Sn3Se in Pmm2 | r2SCAN meta-GGA | near-Fermi-level density of states (DOS, window half-width ≈ 0.4 eV) 0.395 states/eV per atom
Li2TiCrSe4 in P2/m | DFT-LDA | calculated bandgap 0.00 eV
RbKNb2O6 (rubidium potassium niobium oxide) in No. 38, SL with (m, n) = (1, 1) | SevenNet-l3i5 (machine-learned potential) | Voigt–Reuss–Hill shear modulus 46.07 GPa | E_Hill 118.7 GPa | ν (Hill average) 0.288 | longitudinal wave velocity of the polycrystalline aggregate 5.680 km/s | polycrystalline transverse sound velocity 3.098 km/s | Debye characteristic temperature from elastic data 426.2 K
Ca2LaGeN in P4/mmm | r2SCAN meta-GGA | ΔHf -1.07 eV atom⁻¹
chalcopyrite MgSiAs2 in I-42d | r2SCAN meta-GGA | harmonic mean of the directional hole effective masses 0.265 m_e
YNi2B2C in No. 139 | DFT-LDA | near-Fermi-level density of states (DOS, window half-width ≈ 0.4 eV) 0.428 states/eV per atom
TaNbRu2Co2Pt2 in Pmmm, 2 + 2 superlattice | MACE-MPA-0 (machine-learned potential) | ΔHf -0.39 eV atom⁻¹
LaNiSiN in P4/nmm | r²SCAN+rVV10 | ΔHf -1.24 eV atom⁻¹
intermetallic Ta2Pd in No. 140 | DFT (PBEsol) (remark: doubtful: two programs disagree under PBEsol) | k at 589 nm 3.834
Lu2SbBi in No. 166 | revTPSS | near-Fermi-level density of states (DOS, window half-width ≈ 0.4 eV) 0.173 states/eV per atom
InGaV2O8 (indium gallium vanadium oxide) in No. 3, SL with (m, n) = (1, 1) | DFT (PBEsol) | ΔHf -2.12 eV atom⁻¹
KNaCu2TeSe in P-3m1, 2 + 2 superlattice | PET-OMAD-S (machine-learned potential) | volume per atom 23.6 A^3/atom
MgAlGaSe4 (magnesium aluminum gallium selenide) in No. 16, SL with (m, n) = (1, 1) | DFT (PBEsol) (remark: doubtful) | harmonic mean of the directional hole effective masses 1.171 m_e
IrPtSi2 (iridium platinum silicide) in No. 26, SL with (m, n) = (3, 3) | HSEsol | near-Fermi-level density of states (DOS, window half-width ≈ 0.4 eV) 0.159 states/eV per atom
intermetallic YbPtPb2 in No. 123 | HSE06 hybrid DFT | near-Fermi-level density of states (DOS, window half-width ≈ 0.4 eV) 0.384 states/eV per atom
ordered Si0.5Ge0.5S2 in No. 4 | rVV10 | volume per atom 23.9 A^3/atom
Ta4ReWMnCr in Pm, 2 + 2 superlattice | HSE06 hybrid DFT | near-Fermi-level density of states (DOS, window half-width ≈ 0.4 eV) 0.483 states/eV per atom
intermetallic PdCu3 in No. 139 | HSE03+SOC | calculated bandgap 0.00 eV; vs measured: PdCu3 (Fm-3m): band gap 0 eV (a metal, no gap)
ZrTiSiGe in No. 25, SL with (m, n) = (2, 2) | DFT (PBEsol) | near-Fermi-level density of states (DOS, window half-width ≈ 0.4 eV) 0.570 states/eV per atom
intermetallic TaRh2Ni in No. 38 | AM05 (remark: doubtful: the average over energy may be far from the value at the Fermi level itself, and can even change the other way) | near-Fermi-level density of states (DOS, window half-width ≈ 0.4 eV) 0.720 states/eV per atom
KRbBr2F2 in Cmmm, 1 + 1 superlattice | HSE06 hybrid DFT | ρ 3.408 g/cm³ | mean NN distance 2.519 Å | cell length a 5.644 Å | unit cell dimension b 19.74 Å | unit cell dimension c 5.640 Å | mean Rb–neighbor distance (5 nearest neighbors) 2.821 Å
Ga2AlInPAs3 in No. 25, SL with (m, n) = (2, 2) | HSE06 hybrid DFT | mean In–neighbor distance (4 nearest neighbors) 2.582 Å
Cu3In in Pm-3m | HSE06 hybrid DFT | calculated bandgap 0.00 eV
intermetallic Pt2Al3 in No. 164 | r²SCAN+SOC | calculated bandgap 0.00 eV
BiInP2 (bismuth indium phosphide) in No. 160 | r2SCAN meta-GGA (remark: doubtful: it includes the strain energy of another functional's geometry) | ΔHf 0.13 eV atom⁻¹
Ba2Pt2InSnGe4 in No. 99, SL with (m, n) = (1, 1) | MS2 (remark: doubtful: it includes the strain energy of another functional's geometry) | ΔHf -0.65 eV atom⁻¹
Ga2Se2Te in No. 109 | r2SCAN meta-GGA | cell length a 7.339 Å | unit cell dimension c 10.82 Å | ρ 4.846 g/cm³ | mean NN distance 2.454 Å | mean Te–neighbor distance (2 nearest neighbors) 2.570 Å; vs measured: a = 7.261, c = 10.72 Å (diffraction)
intermetallic Ta4VWMn2 in No. 123, SL with (m, n) = (2, 2) | r2SCAN meta-GGA | volume per atom 15.3 A^3/atom
rutile GeO2 | rigid-ion Morse (force field) | volume per atom 9.4 A^3/atom; vs measured: volume 9.26 Å³/atom (diffraction)
Hf2RuRh in P4/mmm, 3 + 3 superlattice | DFT (PBEsol) (remark: doubtful: the cells may differ in a second way, such as a distortion that only some of them made, so their differences needn't come from the stated change) | near-Fermi-level density of states (DOS, window half-width ≈ 0.4 eV) 0.613 states/eV per atom
Ge2InGaBi2Se2 in No. 156, SL with (m, n) = (1, 1) | PBEsol+D3 (remark: doubtful: it includes the strain energy of another functional's geometry) | ΔHf -0.15 eV atom⁻¹
SrSbO2Cl in P21/m | MACE-MPA-0 (machine-learned potential) | ΔHf -2.23 eV atom⁻¹